CdGa2SnP4 (I-4), temperature: 300; r2SCAN+rVV10; lattice thermal conductivity in its best direction at 300 K by the Boltzmann equation in r2SCAN 27.32 W/(m K); mean lattice thermal conductivity with one isotope of each element at 300 K by the Boltzmann equation in r2SCAN 28.77 W/(m K); share of the heat-carrying phonons' scattering that is by four-phonon collisions at 300 K by the Boltzmann equation in r2SCAN 13.7 %; free path beyond which half of the heat is carried at 300 K by the Boltzmann equation in r2SCAN 401.5 nm; lattice thermal conductivity along a at 300 K by the Boltzmann equation in r2SCAN 27.32 W/(m K); lattice thermal conductivity along b at 300 K by the Boltzmann equation in r2SCAN 27.32 W/(m K)
SrCrO4 (I4_1/a), temperature: 300; Boltzmann equation in the hybrid HSE06; mean lattice thermal conductivity at 300 K by the Boltzmann equation in HSE06 2.13 W/(m K); lattice thermal conductivity in its worst direction at 300 K by the Boltzmann equation in HSE06 1.65 W/(m K); ratio of the best direction's lattice thermal conductivity to the worst's at 300 K by the Boltzmann equation in HSE06 1.43; mean width of the phonons, as a share of their frequency, in HSE06 at 300 K 2.7 %; share of the lattice thermal conductivity that is tunnelling between modes at 300 K by the Boltzmann equation in HSE06 14.45 %
LiIn2S4 (Fd-3m); LDA; density 4.18 g/cm³; energy above competing phases 135 meV/atom; states at Fermi level 0.94 per eV per atom
Cu2ZnPtO4 (Cmmm); r2SCANh; volume 11.4 Å³ per atom
Mo3N4 (P63/m); r2SCAN; computed band gap 0.00 eV
SrGeO3 (C2/c), temperature: 300; Boltzmann equation in PET-MAD, on a structure that the potential relaxed and DFT didn't; mean lattice thermal conductivity at 300 K by the Boltzmann equation in a learned potential 2.00 W/(m K); lattice thermal conductivity in its best direction at 300 K by the Boltzmann equation in a learned potential 2.38 W/(m K); lattice thermal conductivity in its worst direction at 300 K by the Boltzmann equation in a learned potential 1.78 W/(m K); ratio of the best direction's lattice thermal conductivity to the worst's at 300 K by the Boltzmann equation in a learned potential 1.34; mean lattice thermal conductivity with one isotope of each element at 300 K by the Boltzmann equation in a learned potential 2.00 W/(m K); mean width of the phonons, as a share of their frequency, at 300 K by the Boltzmann equation in a learned potential 3.72 %
(112) NbCuSi surface (Pnma); r2SCAN; surface energy 2.11 J/m²
Ca12Al8Sb15As (Pm), gap: own, wavelength: 365, period: 100, width: 30, height: 150; Meep, on r2SCAN with the gap of VASP's r2SCAN; wire-grid extinction ratio at 365 nm 48.4 dB; wire-grid transmittance at 365 nm 60 %
BiSbTe4 (P3m1), temperature: 300; Boltzmann equation in PET-MAD, on a structure that the potential relaxed and DFT didn't; mean lattice thermal conductivity at 300 K by the Boltzmann equation in a learned potential 1.46 W/(m K); lattice thermal conductivity in its best direction at 300 K by the Boltzmann equation in a learned potential 2.02 W/(m K); lattice thermal conductivity in its worst direction at 300 K by the Boltzmann equation in a learned potential 0.33 W/(m K); ratio of the best direction's lattice thermal conductivity to the worst's at 300 K by the Boltzmann equation in a learned potential 6.06; mean lattice thermal conductivity with one isotope of each element at 300 K by the Boltzmann equation in a learned potential 1.47 W/(m K); mean width of the phonons, as a share of their frequency, at 300 K by the Boltzmann equation in a learned potential 3.06 %
Ba4MnNb3O12 (Im-3m); r2SCAN; shear modulus 86 GPa; Young's modulus 218 GPa
Re2IrB6 (Cmcm); LDA; reflectance at 58.4 nm by TDDFT 41.3 %; reflectance at 30.4 nm by TDDFT 1.13 %; depth of absorption at 58.4 nm by TDDFT 5.5 nm; depth of absorption at 30.4 nm by TDDFT 29.3 nm
CaTa4O11 (P6322); HSE06; computed band gap 5.15 eV [observed: band gap = 4.4 eV (powder)]
NdAl(BO3)2 (R-3); r2SCAN (remark: 4f moments left out); net magnetic moment 0.00 μB per atom
Cu2GeTe3 (Pnma); r2SCAN; shear modulus 18 GPa; Young's modulus 48 GPa
Ba2Ta8Nb7O32 (R3); r2SCAN; volume 12.8 Å³ per atom
Sc(C2H3O3N2)(OH)F (Cc); HSE06; electronic permittivity 2.53; lowest optical vibration at Γ 45 cm⁻¹; highest vibration at Γ, with the longitudinal shift 3664 cm⁻¹
In2TeS4 (I4/m); r2SCAN+rVV10; lattice thermal conductivity in its best direction at 300 K by the Boltzmann equation in r2SCAN 4.57 W/(m K)
Mn3GeAs4 (I-42m); r2SCAN; volume 23.6 Å³ per atom
Sm6BeI12 (R-3); r2SCAN (remark: 4f moments left out); net magnetic moment 0.00 μB per atom
Ag3CuZnBeSi2Se7S (P1); r2SCANh; computed band gap 2.28 eV
GaGe2Si2As (P212121), (101) surface; r2SCAN; surface energy 1.00 J/m²
Zn6Ge5SiAs12 (I-4), wavelength: 630, thickness: 500, diameter: 5, bias: 0, gap: HSE06, bands: semilocal, hole mobility: 600; HSE06, with r2SCAN's spin-orbit correction (remark: with an input set by hand); computed band gap in the photodiode 1.12 eV
AuVO3 (Fmmm); r2SCAN; bulk modulus 35 GPa
Fe2Pd (I4/mmm); r2SCAN; volume 13.2 Å³ per atom